Calculated properties

cubic Mg2Sn, at 1.5 GPa / PET-OMat-S (machine-learned potential) / volume per atom: 25 Å³/atom [experimental value: Mg2Sn (Fm-3m) at ambient pressure: volume 25.73 Å³/atom (diffraction)]
chalcopyrite LiInSe2 / MACE-MPA-0 (machine-learned potential) / volume per atom: 27 Å³/atom